PBE run on cubic F6K3Mo (Fm-3m, no. 225) finished: maximum on-site magnetic moment = 1.68 Bohr magnetons, μ_0M = 0.00 T, energetic preference for ferromagnetism over the lowest-lying alternative ordering = -1 meV per magnetic atom
r2SCAN+rVV10 run on tetragonal Cl4OU (I4/m, no. 87) finished: magnetization M = 0.00 Bohr magnetons per atom
r2SCAN run on cubic BaO6SrTc2 (Fm-3m, no. 225) finished: maximum on-site magnetic moment = 1.48 Bohr magnetons, μ_0M = 0.00 T, energetic preference for ferromagnetism over the lowest-lying alternative ordering = -427 meV per magnetic atom
r2SCAN run on LaI3 (Pmmn) finished: crystal density = 4.64 g/cm3, cohesive energy (E_coh) = 3.69 eV atom⁻¹; vs measured: LaI3 (Cmcm): cohesive energy 3.67 eV per atom (heats of formation); LaI3 (orthorhombic, Cmcm): density 5.6 g/cm³ (298 K)
r2SCAN run on triclinic I2Mo2Se (P1, no. 1) finished: crystal density = 5.98 g/cm3, ΔE vs. competing phases = 6 meV per atom, cohesive energy (E_coh) = 3.76 eV atom⁻¹
PBE run on tetragonal Mg(HCO2)2 (I-42d, no. 122) finished: magnetization M = 0.00 Bohr magnetons per atom
r2SCAN run on CaNi2Zn3 (P6/mmm) finished: magnetization M = 0.00 Bohr magnetons per atom
HSE06 run on PbF2 (P63mc) finished: volume per atom = 17.6 Å³ per atom; vs measured: PbF2 (Fm-3m): volume 18.02 Å³/atom (diffraction)